Compound & Symmetry & Case & experimental value & Functional & Remark & Result \\
\hline
(110)-oriented rock-salt InP surface & - & d_slab = 3.9 Å & InP (F-43m): work function = 4.65 eV ((110) face) & rev-vdW-DF2 & - & workfunction 4.84 eV \\
MgSnSiO5 & Amm2, no. 38 & - & - & SevenNet-0 (machine-learned potential) & - & bulk modulus B 158 GPa \\
(11-20)-oriented In3P2As surface & P3m1, no. 156 & d_slab = 8.3 Å & - & LDA & - & E_surf 0.71 J/m^2 \\
TaIrTe4 & Pmn21, no. 31 & - & - & PET-OMAD-S+D3(BJ) (machine-learned potential) & - & mean atomic volume 23.8 Å3/atom \\
Li6VBr8 & I4/mmm, no. 139 & Se atom occupying a Br lattice site (6-fold site), site fraction 1/16 & - & LDA & - & total magnetic moment per cell 5 μ_B; maximum atom-resolved spin moment 2.163 μ_B \\
Na6Cl5Br & C2/m, no. 12 & neutral Br-on-Cl antisite (site 1 of 3), vs. pure elements, 36 atoms/cell & - & RPBE & doubtful: it includes the strain energy of another functional's geometry & E_f 0.59 eV \\
(10-10)-oriented CuAl3 surface & P-3m1, no. 164 & d_slab = 9.6 Å & - & PBEsol & - & mean density of states in a window of roughly ±0.2 eV centred on EF 0.319 states/eV per atom \\
(100)-oriented SrSnP surface & P4/nmm, no. 129 & d_slab = 4.3 Å & - & LDA & doubtful: it includes the strain energy of another functional's geometry & E_surf 0.85 J/m^2 \\
monoclinic KO3Cl & P21/m & F substituting for Cl, 1 in 8 & - & PBEsol & - & energy of substitution 3.68 eV \\
TiNbN2 & I41/amd, no. 141 & - & - & LDA & - & calculated bandgap energy 0.00 eV \\
(11-20)-oriented ordered Mg0.5Zn0.5Se surface & R3m, no. 160 & d_slab = 6.1 Å & - & PBEsol & - & electron affinity (EA) 3.56 eV \\
hexagonal TaSi2 & - & - & - & PBE & - & mean density of states in a window of roughly ±0.2 eV centred on EF 0.365 states/eV per atom \\
argutite (GeO2) & - & (110) surface plane, d_slab = 15.9 Å & bulk GeO2 (rutile, P42/mnm): band gap = 4.68 eV & HSE06@PBE & - & calculated bandgap energy 2.86 eV \\
CaB6 & Pm-3m, no. 221 & neutral Ca vacancy defect, 56 atoms per supercell & - & PBEsol & - & calculated E_LUMO − E_HOMO 0.000 eV \\
tetragonal WSi2 & I4/mmm, no. 139 & Re atom occupying a W lattice site, site fraction 1/9 & - & r²SCAN & doubtful: it includes the strain energy of another functional's geometry & energy of substitution 0.14 eV \\
ordered InP0.4As0.6 & Imm2, no. 44 & - & InP0.4As0.6 (alloy, F-43m): band gap = 0.79 eV (film, 77 K, photoluminescence) & HSE06 & - & calculated largest energy gap near the Fermi level 0.444 eV; calculated E_LUMO − E_HOMO 0.444 eV \\
ordered Ga0.25Al0.75P0.5Sb0.5 & P-4m2, no. 115 & Sn atom occupying a P lattice site, site fraction 1/8 & - & PBE & - & lattice parameter a 4.163 Å; c 11.86 Å; average distance from the impurity site to the 4 nearest atoms 2.632 Å; volume change per atom 2.322 % \\
α-SnO & P4/nmm, no. 129 & neutral Sn vacancy defect, 32-atom supercell at -0.75% (001) epitaxial strain & - & PBE+D3(BJ) & - & mean radial displacement of the defect's first coordination shell (positive outward) 0.182 Å; largest atomic shift in the host crystal 0.182 Å \\
(11-20)-oriented ordered Ga0.5Al0.5As surface & P3m1, no. 156 & d_slab = 4.0 Å & - & SevenNet-l3i5+D3(BJ) (machine-learned potential) & - & E_surf 0.73 J/m^2 \\
Ta2V2C3N & Fmm2, no. 42 & - & - & r²SCAN & - & mean atomic volume 10.2 Å3/atom \\
MgSnCTe & R3m, no. 160 & - & - & PBE & - & mean density of states in a window of roughly ±0.2 eV centred on EF 0.176 states/eV per atom; average Fermi velocity 2.917 10⁵ m/s \\
Ni3S2 & - & (10-11) thin film, around 12 angstroms thick, outermost nickel swapped out for aluminum & - & PBE & - & calculated bandgap energy 0.00 eV \\
GaNbO4 & C2/m, no. 12 & - & GaNbO4 (C2): volume = 12.59 Å³/atom (diffraction) & PBEsol & - & mean atomic volume 12.5 Å3/atom \\
SnO2 & - & (001) film, about 8 Å thick & - & HSE06 & - & calculated bandgap energy 1.97 eV \\
Ge5Si & Cm, no. 8 & neutral Ge self-interstitial, (001) biaxial strain ε = +1%, 30-atom cell, Si-rich limit & - & PBE & doubtful: it includes the strain energy of another functional's geometry & E_f 3.67 eV \\
diamond-cubic Ge & Fd-3m & (111) surface, 13.3 Å film, hydrogen-capped & - & PBEsol & - & E_vac − E_VBM 4.40 eV \\
CuAu-ordered GaAlN2 & P-4m2 & Si substituting for N, 6.25% Si & - & PBE & - & lattice parameter a 3.217 Å; c 4.556 Å; average distance from the impurity site to the 4 nearest atoms 2.277 Å; volume change per atom 5.251 % \\
Al4GeO8 & C2/m & (001) surface, 15.1 Å film & - & HSE06@PBE & - & calculated smallest valence-to-conduction band gap at the same k-point 3.947 eV \\
HfNbO4 & P21/c & (001) surface, 10.6 Å film & - & PBE & - & E_surf 1.11 J/m^2 \\
Mg2Hg2SeS3 & Fmm2 & Sb substituting for S (site 1 of 2), 1 in 12 & - & rSCAN & - & calculated largest energy gap near the Fermi level 0.580 eV; calculated E_LUMO − E_HOMO 0.000 eV \\
ordered Zn0.5Hg0.5S0.5Te0.375Se0.125 & P3m1, no. 156 & - & - & PBE & - & alloy formation enthalpy from the P3m1 parent compounds ZnHgSSe and ZnHgSTe 1.409 meV per atom \\
CdZnSnO4 & Imma, no. 74 & - & - & PBEsol & - & mean atomic volume 12.6 Å3/atom \\